First-principles data

r2SCAN+D4 gives a (0001)-oriented surface of Sb₈Te₃ (R3̄m) a surface energy of 0.18 J/m2.

r2SCAN+U gives iron(II) orthosilicate spinel a density of 4.82 g/cm³ and an energy above competing phases of 16 meV/atom. In the lab, it shows a density of 4.85 g/cm³ (spinel).

HSE06 gives barium divanadate (P1̄) a computed band gap of 5.15 eV. Measurements on it find a band gap of 3.09 eV (powder, UV-visible absorption edge).

r2SCAN gives Ga₄V₂O₉ (C2/m) a formation energy of -2.26 eV/atom.

r2SCAN gives LuOs₂Al₁₀ (Cmcm) a volume of 16.0 Å³/atom. In the lab, it shows a volume of 16.17 Å³/atom (293 K, diffraction).

r2SCAN predicts that NbV2O7 (Pa-3) has a bulk modulus of 85 GPa.

r2SCAN, with HSE06's ε∞ predicts that MgFeGaO₄ (Imma) has a static dielectric constant of 12.9.

r2SCAN gives AgTa₂Te₄ (Pm) a formation energy of -0.34 eV/atom.

r2SCAN, at 300 K with vibrations predicts that A15 Mo₃Os has a volume at 300 K with vibrations by r2SCAN of 15.44 Å³ per atom. As measured, it has a volume of 15.34 Å³/atom (diffraction).

G0W0@r2SCAN predicts that InZr₄N₃ (P6₃/mmc) (start: r²SCAN) has a lifetime of electrons at 2 eV by G0W0 of 7.8 fs, an inelastic mean free path of electrons at 2 eV by G0W0 of 3.5 nm, a lifetime of holes at 2 eV by G0W0 of 6.9 fs, an inelastic mean free path of holes at 2 eV by G0W0 of 2.7 nm and an inelastic mean free path of electrons at 5 eV by G0W0 of 0.5 nm.

r2SCAN predicts that LaPr₃Al₄O₁₂ (R32) has a volume of 10.8 Å³/atom.

HSE06 gives ordered Sn₀.₅Ge₀.₅S₂ (P2/m) a computed band gap of 1.59 eV.

DD-r2SCANH with spin-orbit coupling predicts that ordered Mg₀.₇₅Cd₀.₂₅S (P4̄3m) has a computed band gap of 4.77 eV.

r2SCAN predicts that Al₅As₃Se₃ (Pmm2) has a computed band gap of 1.67 eV.

r2SCAN gives a (112̄0)-oriented surface of Ni₂TiSi (P6₃/mmc) (ISPIN = 1) a work function of 4.76 eV.

an independent-particle absorption spectrum (r2SCAN, shifted to HSE06's gap) gives lithium zirconium nitride (P3̄m1) (gap: HSE06, wavelength: 589, thickness: 500) a computed height of the onset of absorption above the band gap of 0.77 eV, a refractive index at 589 nm of 2.69 and a birefringence at 589 nm of 0.343.

r2SCAN+rVV10 gives MgGa2SiN4 (I-42m) a formation energy of -1.04 eV/atom.

Meep, on r2SCAN+U with the gap of HSE06 predicts that Ruddlesden–Popper Sr3V2O7 (I4/mmm) has a wire-grid extinction ratio at 365 nm of 0.2 dB and a wire-grid transmittance at 365 nm of 96 %.

r2SCAN+rVV10 predicts that lithium borocarbide (P6₃/mmc) has a lattice thermal conductivity along a at 300 K by the Boltzmann equation in r2SCAN of 132.71 W/(m K), a lattice thermal conductivity along b at 300 K by the Boltzmann equation in r2SCAN of 132.71 W/(m K), a lattice thermal conductivity along c at 300 K by the Boltzmann equation in r2SCAN of 27.99 W/(m K), a free path beyond which half of the heat is carried at 300 K by the Boltzmann equation in r2SCAN of 43.8 nm, a mean lattice thermal conductivity with one isotope of each element at 300 K by the Boltzmann equation in r2SCAN of 111.34 W/(m K) and a share of the heat-carrying phonons' scattering that is by four-phonon collisions at 300 K by the Boltzmann equation in r2SCAN of 10.5 %.

r2SCAN+rVV10 gives BaIn₃Sn₂ (C2/m) a formation energy of -0.39 eV/atom.

full matrix elements in PBEsol, on HSE06's bands gives Na3LaO3 (Pm-3m) an electron mobility from full matrix elements of 82 cm²/(V s).

r2SCAN gives Al₅Sb₃Te₃ (Cm) (temperature: 300) a lattice thermal conductivity in its best direction at 300 K by the Boltzmann equation in r2SCAN of 11.99 W/(m K), a mean lattice thermal conductivity with one isotope of each element at 300 K by the Boltzmann equation in r2SCAN of 8.04 W/(m K), a share of the heat-carrying phonons' scattering that is by four-phonon collisions at 300 K by the Boltzmann equation in r2SCAN of 16.4 %, a free path beyond which half of the heat is carried at 300 K by the Boltzmann equation in r2SCAN of 49.7 nm, a lattice thermal conductivity along a at 300 K by the Boltzmann equation in r2SCAN of 4.42 W/(m K) and a lattice thermal conductivity along b at 300 K by the Boltzmann equation in r2SCAN of 11.99 W/(m K).

HSE06 predicts that TmAgW₂O₈ (I4̄) (remark: 4f levels left out) has a computed band gap of 3.98 eV.

r2SCAN gives cobalt digermanide (Cmce) a resistivity at 300 K of a square wire 8 nm wide in r2SCAN, with any correction for spin-orbit coupling of 31.2 μΩ cm, a Drude lifetime of the electrons at 300 K in r2SCAN, with any correction for spin-orbit coupling of 20.4 fs, a phonon-limited resistivity at 77 K by Ziman's formula in r2SCAN, with any correction for spin-orbit coupling of 2.40 μΩ cm, a plasma energy in r2SCAN, with any correction for spin-orbit coupling of 3.64 eV, a rise of the phonon-limited resistivity with temperature at 300 K in r2SCAN, with any correction for spin-orbit coupling of 0.372 % per K and a ratio of the highest to the lowest resistivity by direction in r2SCAN, with any correction for spin-orbit coupling of 7.31.